DFT results

| crystal | symmetry | system | expt. | functional | volume [Å³/atom] |
|---|---|---|---|---|---|
| tetragonal Li4GaBr5 | I4/m | - | - | DFT (PBEsol) | 22.1 |
| antiperovskite Ti3InN | - | - | - | rVV10 | 15.0 |
| orthorhombic B3P2Sb | Imm2 | at 2 GPa | - | PET-OMat-S (machine-learned potential) | 13.4 |
| HgPb2Cl4 | C2/m | - | - | HSE06 hybrid DFT | 40.0 |
| tetragonal PbHg4Se2Te3 | I-4m2 | - | - | DFT (PBEsol) | 34.2 |
| trigonal HfTi2SiC4 | P3m1 | - | - | DFT-LDA | 12.6 |
| orthorhombic ZrSi3CGe3 | Amm2 | - | - | DFT (PBEsol) | 16.2 |
| trigonal Zr2S3Se | P3m1 | - | - | r2SCAN+D3(BJ) | 23.3 |
| trigonal ZrNiCuAl | P-3m1 | - | - | r2SCAN+rVV10 | 14.8 |
| Te | P3121 | -0.5% uniaxial strain along [0001] | unstrained Te (P3121): volume = 33.99 Å³/atom (diffraction) | r2SCAN meta-GGA | 36.5 |
| orthorhombic Sn3HgSeTe3 | Amm2 | - | - | r2SCAN meta-GGA | 31.5 |
| Na3Ag2AuF6 | C2/m | -0.8% biaxial strain in the (001) plane | - | r2SCAN meta-GGA | 14.7 |